{"compound": "InSbO4", "space_group": "I41md", "system": "no spin", "method": "r²SCAN", "formation energy per atom [eV per atom]": -1.68}
{"compound": "WZnSiN4", "space_group": "Pna21", "method": "r²SCAN", "formation energy per atom [eV per atom]": -0.62}
{"compound": "Si3BN5", "space_group": "P-62c", "method": "r²SCAN", "formation energy per atom [eV per atom]": -1.24}
{"compound": "Co3Th", "space_group": "Cmcm", "method": "r²SCAN", "formation energy per atom [eV per atom]": 0.06}
{"compound": "ScFeO3", "space_group": "Cm", "method": "r²SCAN", "formation energy per atom [eV per atom]": -2.67}
{"compound": "CoCuO2", "space_group": "R-3m", "method": "r2SCAN+U", "formation energy per atom [eV per atom]": -1.06}
{"compound": "InGa5N4", "space_group": "C2/m", "method": "r²SCAN", "formation energy per atom [eV per atom]": -0.48}
{"compound": "NiBiY2O6", "space_group": "Fmmm", "method": "r2SCAN+U+rVV10", "formation energy per atom [eV per atom]": -2.45}
{"compound": "CoWO6C", "space_group": "Pc", "method": "r2SCAN+U", "formation energy per atom [eV per atom]": -1.77}
{"compound": "HfRhO4", "space_group": "P21/m", "method": "r²SCAN", "formation energy per atom [eV per atom]": -2.19}
{"compound": "claudetite (As2O3)", "space_group": "P21/c", "method": "HSE06+D3", "formation energy per atom [eV per atom]": -1.19, "experiment": "formation enthalpy = -654.7 kJ/mol, or -1.357 eV/atom (298.15 K, critical compilation of thermochemical measurements)"}
{"compound": "RuScN", "space_group": "Amm2", "method": "r²SCAN", "formation energy per atom [eV per atom]": -1.22}
{"compound": "Sn4C", "space_group": "Pmma", "method": "r²SCAN", "formation energy per atom [eV per atom]": 0.36}
{"compound": "Zn2HfGeW2O12", "space_group": "Pnc2", "method": "r2SCANh", "formation energy per atom [eV per atom]": -2.34}
{"compound": "Sb2SiS5", "space_group": "P21/c", "method": "r2SCAN+rVV10", "formation energy per atom [eV per atom]": -0.43}
{"compound": "AgOF", "space_group": "P-1", "method": "r²SCAN", "formation energy per atom [eV per atom]": -0.74}
{"compound": "Ti2TaS5", "space_group": "P3m1", "method": "r2SCAN+rVV10", "formation energy per atom [eV per atom]": -1.51}
{"compound": "BF3·HF", "space_group": "P-1", "method": "r2SCAN+rVV10", "formation energy per atom [eV per atom]": -2.55}
{"compound": "BeCoW", "space_group": "Cmcm", "method": "r²SCAN", "formation energy per atom [eV per atom]": -0.13}
{"compound": "iron dioxide", "space_group": "I-42d", "method": "r2SCAN+U", "formation energy per atom [eV per atom]": -0.97}
{"compound": "OI-TiO2", "space_group": "Pbca", "method": "r²SCAN", "formation energy per atom [eV per atom]": -3.24, "experiment": "formation enthalpy = -3.254 eV/atom (brookite, 298 K)"}
{"compound": "Nb2N3", "space_group": "P-4m2", "method": "r2SCAN+rVV10", "formation energy per atom [eV per atom]": -1.20}
{"compound": "nickel ditelluride", "space_group": "R-3m", "method": "r2SCAN+rVV10", "formation energy per atom [eV per atom]": -0.22, "experiment": "NiTe2 (P-3m1): formation enthalpy = -21 kcal/mol (298 K)"}
{"compound": "PtPdNi4", "space_group": "P4/mmm", "method": "r²SCAN", "formation energy per atom [eV per atom]": -0.04}
{"compound": "Fe5GeSi4", "space_group": "P212121", "method": "r²SCAN", "formation energy per atom [eV per atom]": -0.18}
{"compound": "Zr2CS2", "space_group": "P-3m1", "method": "r²SCAN", "formation energy per atom [eV per atom]": -1.38}
{"compound": "FeGa4", "space_group": "Im-3m", "method": "r²SCAN", "formation energy per atom [eV per atom]": -0.08}
{"compound": "ZnAl2SnO5", "space_group": "Cm", "method": "r2SCAN+rVV10", "formation energy per atom [eV per atom]": -2.55}
{"compound": "copper(II) selenide", "space_group": "R-3m", "method": "r2SCAN+rVV10", "formation energy per atom [eV per atom]": -0.12, "experiment": "CuSe (α, P63/mmc): formation enthalpy = -39.5 kJ/mol (298.15 K, direct synthesis calorimetry)"}
{"compound": "Au2SbO3", "space_group": "P21/c", "method": "r2SCAN+rVV10", "formation energy per atom [eV per atom]": -0.84}
{"compound": "RhLiNa2H4", "space_group": "Cmcm", "method": "r²SCAN", "formation energy per atom [eV per atom]": -0.37}
{"compound": "InTiC", "space_group": "C2/m", "method": "r²SCAN", "formation energy per atom [eV per atom]": -0.29}